Q: What does GGA-PBEsol give for AuPb2BaO6 [Cmmm]?
A: The atomic volume is 15.9 Å^3/atom.

Q: What does r²SCAN give for Li2CaAu4 [I4/mmm]?
A: The atomic volume is 18.6 Å^3/atom.

Q: What does r²SCAN give for double perovskite LuBa2SbO6?
A: The atomic volume is 14.6 Å^3/atom.

Q: What does r²SCAN give for CaSiN2 (calcium silicon nitride) [P41212]?
A: The atomic volume is 12.4 Å^3/atom.
In experiments on CaSiN2 (Pbca), the volume is 12.11 Å³/atom (150 K, diffraction).

Q: What does r²SCAN give for GaZr3 [I-4]?
A: The atomic volume is 21.4 Å^3/atom.

Task: estimate the r²SCAN result for PdSiS [Pca21].
Answer: atomic volume 16.4 Å^3/atom

Task: estimate the r²SCAN result for In9Ho [Cmmm].
Answer: atomic volume 25.4 Å^3/atom

Q: What does HSE give for AlGaO3 [R32]?
A: The atomic volume is 9.0 Å^3/atom.

Task: estimate the r2SCAN+rVV10 result for RbAlO2 [I-42d].
Answer: atomic volume 15.3 Å^3/atom
When RbAlO2 (Fd-3m) is measured, the volume is 15.47 Å³/atom (diffraction).

Task: estimate the r²SCAN result for VS3 [C2/m].
Answer: atomic volume 19.9 Å^3/atom

Task: estimate the r²SCAN result for InZnLi [Pmma].
Answer: atomic volume 17.9 Å^3/atom

Q: What does GGA-PBEsol give for V2BiSmO8 [I-4m2]?
A: The atomic volume is 14.1 Å^3/atom.

Task: estimate the GGA-PBE result for Pt2ReW [P4/mmm].
Answer: atomic volume 15.3 Å^3/atom

Task: estimate the GGA-PBEsol result for AgAl2 [I4/mmm].
Answer: atomic volume 16.3 Å^3/atom

Task: estimate the r2SCAN+rVV10 result for PdPt2S6 [P-3m1].
Answer: atomic volume 19.3 Å^3/atom

Task: estimate the r²SCAN result for B20 CoSi [P213].
Answer: atomic volume 10.5 Å^3/atom

Task: estimate the r²SCAN result for In2BaTe4 [Cccm].
Answer: atomic volume 39.0 Å^3/atom

Task: estimate the HSE result for ZnGaBO4 [I-4].
Answer: atomic volume 10.5 Å^3/atom

Q: What does r²SCAN give for RhMgCaH6 [F-43m]?
A: The atomic volume is 9.1 Å^3/atom.

Q: What does r²SCAN give for PbP [P-6m2]?
A: The atomic volume is 33.8 Å^3/atom.

Task: estimate the r²SCAN result for Ni4LaSi [P-6m2].
Answer: atomic volume 14.3 Å^3/atom

Q: What does r²SCAN give for NaBiF4 (sodium bismuth fluoride) [P4/mmm]?
A: The atomic volume is 14.2 Å^3/atom.

Task: estimate the r²SCAN result for GaNaS2 [C2/c].
Answer: atomic volume 21.7 Å^3/atom

Q: What does HSE give for BiSrO2I [I4mm]?
A: The atomic volume is 23.1 Å^3/atom.
As measured, BiSrO2I (Cmcm) has a volume of 22.80 Å³/atom (diffraction).